According to LDA, a neutral Ga vacancy (next to 1 Ga and 3 Se) in a sheet of Ga2SeS (36-atom cell) (remark: doubtful) has a work function of 5.8 eV.
At the LDA level, a neutral In vacancy in In4Sb3P in P-43m (32-atom cell, from the pure elements) (remark: doubtful: it includes the strain energy of another functional's geometry) shows an E_f of 2.4 eV.
According to PET-MAD-S 1.6+D3(BJ) (machine-learned potential), a neutral Mo vacancy in MgH2MoO5 in P-1 (36-atom cell, from the pure elements) has an E_f of 11.9 eV.
According to r2SCAN, a neutral vacant Mg site (site 3 of 3) in Mg3ZnF8 in Pmmm (36-atom cell, chemical potentials of the pure elements) (remark: doubtful: it includes the strain energy of another functional's geometry) has an E_f of 13.1 eV.
According to PBEsol, wurtzite CdSe(11-20) surface (8.6 Å thick) has an IP of 5.8 eV. When CdSe (wurtzite, P63mc) is measured, the ionisation energy is 6.62 eV (photothreshold).
According to PBE+D3(BJ), a two-dimensional (2D) nanosheet of Bi3SbTe6 in Cm (1 layer thick) has an average electron effective mass of 0.10 m₀.
At the PBEsol level, a neutral vacant Ga site in In2GaAlO6 in R3 (40-atom supercell) shows a net μ_spin per cell of 2.999 μB and a max. atomic spin moment ms of 0.390 μB.
According to PBEsol, ilmenite-type NaNbO3(10-11) surface (4.4 Å thick) has an IP of 6.5 eV.
At the PET-MAD-S 1.6+D3(BJ) (machine-learned potential) level, MgZnCl4 in C2/m shows a Hill shear modulus of 14.24 GPa and an E_Hill of 35.93 GPa.
At the PBE+D4+SOC level, a sheet of β-InSe in P63/mmc (2 layers) shows an EA of 4.5 eV. Experimentally, InSe (layered, R3m) has an electron affinity of 4.45 eV (few layers).
According to HSE06, a neutral vacant Na site (site 2 of 4) in Na4SiGeO6 in Cm (24-atom supercell) has a calculated largest energy gap near the Fermi level of 4.806 eV, a calculated energy gap between occupied and unoccupied states of 0.304 eV, a net μ_spin per cell of 1 μB and a max. atomic spin moment ms of 0.348 μB.
According to RPBE, NiIn2 in I4/mcm (remark: doubtful) has a density of states within about 0.2 eV of the Fermi energy of 0.461 states/eV per atom.
According to MACE-MPA-0 (machine-learned potential), NiCu6 in C2/m has a Hill shear modulus of 51.55 GPa, an E_Hill of 137.5 GPa, a νH of 0.334, an isotropic aggregate VP of 4.844 km s⁻¹, an isotropic aggregate VS of 2.419 km s⁻¹ and an elastic-constant Debye temperature TD of 354.4 K.
At the WC level, a two-dimensional (2D) nanosheet of Sn2Ge2S5Se3 (remark: doubtful) shows an EA of 5.5 eV.
According to PBEsol, PtTe in R-3m has a density of states within about 0.2 eV of the Fermi energy of 0.462 states/eV per atom and a Fermi-surface average of vF of 8.233 10⁵ m/s.
According to PBEsol, Ti substituting for Nb (site 2 of 2) in LaYNb2O8 in C2 (1 out of 4) has a unit cell dimension a of 7.095 Å, a unit-cell edge length b of 11.17 Å, a length of lattice vector c of 5.068 Å, a mean dopant-site bond length (CN = 4) of 1.862 Å and a lattice volume change on a per-atom basis of -0.726 %.
According to PBEsol, W substituting for Ta in M'-type YTaO4 (1 out of 4) has a net μ_spin per cell of 1 μB.
At the r2SCAN level, Ni2Cu5 in C2/m shows a unit cell dimension a of 8.307 Å, a unit-cell edge length b of 2.504 Å, a length of lattice vector c of 7.523 Å, a ρ_calc of 9.280 g/cc, a mean distance to the closest neighbouring atom of 2.487 Å and a β (conventional cell) of 95.72 deg.
At the PBE level, TiSnS3Se in Ima2 shows a unit cell dimension a of 7.060 Å, a unit-cell edge length b of 10.64 Å and a length of lattice vector c of 7.448 Å.
According to PBE, Sn6Ge3PbSi2 in C2 has a unit cell dimension a of 13.99 Å, a unit-cell edge length b of 6.279 Å, a length of lattice vector c of 8.863 Å, a ρ_calc of 5.361 g/cc, a mean distance to the closest neighbouring atom of 2.674 Å and a β (conventional cell) of 108.3 deg.
At the LDA level, the (11-20) surface of InGaAlSb3 in P3m1 (8.9 Å film) shows a calculated band gap of 0.7 eV.
According to r2SCAN, a neutral B vacancy (next to 5 B and 1 P) in B6P in R-3m (28-atom cell, P-rich) (remark: doubtful: it includes the strain energy of another functional's geometry) has an E_f of 4.8 eV.
At the PBE+D3(BJ) level, a neutral vacant W site in NbWS2Se2 in P3m1 (24-atom supercell) shows an average outward displacement of the defect's nearest neighbors of 0.015 Å and a greatest distance moved by any host atom of 0.112 Å.
According to PBE, Ge substituting for Ga in GaP (1 out of 16) has a substitution energy of 1.7 eV.
At the r2SCAN level, the (11-20) surface of PbZnS2 in R3m (5.8 Å film) shows an EA of 3.5 eV.
According to PBEsol, the (010) surface of SiSn in Cm (6.3 Å film, hydrogen-capped) has a calculated minimum direct band gap of 1.189 eV.
At the rVV10 level, a sheet of GeBi2Te4 in R-3m (1 layer) shows an IP of 5.3 eV.
At the PBEsol level, As substituting for S (next to 4 Hg) in MgHg2ZnS4 in Pmm2 (doped with 6.25% arsenic) shows a unit cell dimension a of 4.006 Å, a unit-cell edge length b of 3.989 Å, a length of lattice vector c of 11.61 Å, a mean dopant-site bond length (CN = 4) of 2.543 Å and a lattice volume change on a per-atom basis of 0.540 %.
According to PBE+D3(BJ), Sb4Se3Te2S in Pm has an average distance from Te to its 3 nearest neighbors of 3.028 Å and an average distance from S to its 3 nearest neighbors of 2.697 Å.
At the PBE+D3(BJ) level, a sheet of Sn2GeSe6 in P-31m (1 layer) shows a cleavage energy of 0.4 J m-2.
According to r2SCAN, Ba4Sn2TiRuO12 in I4/mmm (remark: doubtful) has a density of states within about 0.4 eV of the Fermi energy of 0.127 states/eV per atom and a degree of spin polarisation around EF of -92.35 %.
At the PBEsol level, SrCdF4(11-20) surface in R-3m (7.9 Å thick) shows an EA of 2.7 eV.